First-principles data

| Formula | Space group | experiment | Method | Remark | Result |
|---|---|---|---|---|---|
| BaTe$_{2}$O$_{6}$ | #63 | - | DFT-HSE06 | - | theoretical minimum direct band gap 3.97 eV; theoretical E$_{g}$ (with SOC) 3.33 eV |
| Bi$_{2}$Ba$_{2}$O$_{5}$ | #14 | - | DFT-HSE06 | - | theoretical minimum direct band gap 3.00 eV; theoretical E$_{g}$ (with SOC) 2.81 eV |
| zinc-blende GaN | - | band gap 3.23 eV (zincblende, direct, modulated photoreflectance), band gap 3.3 eV (cubic) | DFT-HSE06 | - | theoretical minimum direct band gap 3.05 eV; theoretical E$_{g}$ (with SOC) 3.04 eV |
| RuSi$_{2}$ | #64 | - | DFT-r2SCAN | - | theoretical minimum direct band gap 0.78 eV |
| Hf3SnO8 | P-1 | - | DFT-HSE06 | - | theoretical minimum direct band gap 5.05 eV; theoretical E$_{g}$ (with SOC) 5.05 eV |
| MgZrO3 | R-3 | - | DFT-HSE06 | - | theoretical minimum direct band gap 6.25 eV; theoretical E$_{g}$ (with SOC) 6.23 eV |
| AlZnSbTe | #160 | - | DFT-r2SCAN | - | theoretical minimum direct band gap 1.62 eV |
| WCaN$_{3}$ | #12 | - | DFT-HSE06 | - | theoretical minimum direct band gap 1.47 eV |
| Sn$_{2}$Zn$_{2}$AsP$_{3}$ | #5 | - | DFT-r2SCAN | - | theoretical minimum direct band gap 1.00 eV |
| HgCd2O3 | R-3m | - | DFT-HSE06 | - | theoretical minimum direct band gap 1.48 eV; theoretical E$_{g}$ (with SOC) 1.34 eV |
| Ba2YNbO6 | Fm-3m | band gap 3.8 eV (powder, diffuse reflectance) | DFT-HSE06 | - | theoretical minimum direct band gap 4.50 eV; theoretical E$_{g}$ (with SOC) 4.48 eV |
| La3AsO6 | Cmc21 | - | DFT-HSE06 | - | theoretical minimum direct band gap 4.45 eV |
| chalcopyrite BeSiAs2 | I-42d | - | DFT-HSE06 | - | theoretical minimum direct band gap 1.64 eV; theoretical E$_{g}$ (with SOC) 1.54 eV |
| Ti3SnO8 | Cmmm | - | DFT-HSE06 | - | theoretical minimum direct band gap 3.36 eV; theoretical E$_{g}$ (with SOC) 3.36 eV |
| Zn$_{2}$CaP$_{2}$ | #164 | - | DFT-HSE06 | - | theoretical minimum direct band gap 1.94 eV |
| zircon-type CrCaO$_{4}$ | - | - | DFT-HSE06 | - | theoretical minimum direct band gap 3.68 eV |
| Zn$_{3}$Ba$_{2}$As$_{2}$O$_{2}$ | #139 | - | DFT-HSE06 | - | theoretical minimum direct band gap 1.16 eV; theoretical E$_{g}$ (with SOC) 0.95 eV |
| Ba$_{3}$Sb$_{2}$O$_{8}$ | #166 | - | DFT-HSE06 | - | theoretical minimum direct band gap 4.67 eV |
| SnIn$_{2}$ZnO$_{6}$ | #73 | - | DFT-r2SCAN | - | theoretical minimum direct band gap 1.52 eV |
| MgBe2Te3 | Cmc21 | - | DFT-r2SCAN | - | theoretical minimum direct band gap 3.04 eV |
| ErYAl2O6 | Pmc21 | - | DFT-HSE06 | 4f levels left out | theoretical minimum direct band gap 7.58 eV; theoretical E$_{g}$ (with SOC) 7.49 eV |
| BeZn$_{4}$S$_{5}$ | #119 | - | DFT-HSE06 | - | theoretical minimum direct band gap 3.76 eV |
| TiHf$_{3}$O$_{8}$ | #2 | - | DFT-HSE06 | - | theoretical minimum direct band gap 4.66 eV; theoretical E$_{g}$ (with SOC) 4.59 eV |
| BaZnOS | Cmcm | band gap 3.9 eV (powder, diffuse reflectance) | DFT-HSE06 | - | theoretical minimum direct band gap 3.69 eV; theoretical E$_{g}$ (with SOC) 3.40 eV |
| InTlS$_{2}$ | #166 | InTlS2 (monoclinic layered, C2/c): smallest direct gap 2.28 eV (300 K, optical measurements), band gap 2.23 eV (300 K, optical measurements) | DFT-HSE06 | - | theoretical minimum direct band gap 1.87 eV; theoretical E$_{g}$ (with SOC) 1.21 eV |
| Ga$_{4}$SiO$_{8}$ | #12 | - | DFT-HSE06 | - | theoretical minimum direct band gap 4.62 eV; theoretical E$_{g}$ (with SOC) 4.60 eV |
| ZnTiN2 | P3m1 | - | DFT-HSE06 | - | theoretical minimum direct band gap 2.49 eV |
| CdZnGe2P4 | I-4 | - | DFT-HSE06 | - | theoretical minimum direct band gap 1.91 eV; theoretical E$_{g}$ (with SOC) 1.83 eV |
| BaSnS3 | Pnma | - | DFT-HSE06 | - | theoretical minimum direct band gap 1.93 eV; theoretical E$_{g}$ (with SOC) 1.68 eV |
| ZnBa$_{2}$Ge$_{2}$O$_{7}$ | #113 | - | DFT-r2SCAN | - | theoretical minimum direct band gap 3.97 eV |
| Ti$_{3}$GeO$_{8}$ | #21 | - | DFT-HSE06 | - | theoretical minimum direct band gap 3.97 eV; theoretical E$_{g}$ (with SOC) 3.96 eV |
| Zn$_{3}$CdSe$_{4}$ | #215 | Zn3CdSe4 (alloy, F-43m): band gap 2.46 eV (film, 15 K, photoluminescence) | DFT-HSE06 | - | theoretical minimum direct band gap 2.10 eV; theoretical E$_{g}$ (with SOC) 1.96 eV |